Calculated properties

Crystal	Symmetry	Case	Theory	Net magnetic moment [μB/atom]	experiment
Fe7Ni	Im-3m, No. 229	biaxially strained by +1.6% in the (111) plane, cell otherwise fixed	PBE	2.34	-
FeMnAs	P42/nmc, No. 137	lattice fixed to that of LiMnAs	PBE	0.96	-
L12 FeNi3	Pm-3m	+1.5% uniaxial strain along [001], other dimensions held	optB88-vdW	1.17	unstrained FeNi3 (Pm-3m): saturation moment per atom = 1.183 μB (magnetic induction)
L10 FePd	P4/mmm	spins ferromagnetic	PBEsol	1.61	Fe0.5Pd0.5 (alloy, Fm-3m): saturation moment per atom = 1.604 μB
WVSeTe3	P3m1, No. 156	lattice fixed to that of WMoSeTe3	rev-vdW-DF2	0.13	-
Zr4VCr2N7	C2/m	-	PBEsol	0.48	-
La2FeAlO6	P4/mmm, No. 123	-	PBEsol	0.23	-
Fe2Mn	I4/mmm, No. 139	-3% strain applied along the [110] axis	LAK	3.15	-
CoPdGeSi	Pmm2	on the lattice of CoNiGeSi	WC	0.03	-
CoFe	Cmmm	at 6 GPa	PBE	2.17	CoFe (CsCl type (B2), Pm-3m) at ambient pressure: saturation moment per atom = 2.35 μB (atomically ordered)
La2NiO4	Fmmm, No. 69	shear strain of +6.75% between the [001] and [110] directions	r2SCAN	0.00	-
ordered MnS0.5Se0.5	P4mm, No. 99	+1% (001) biaxial strain	LDA	0.00	-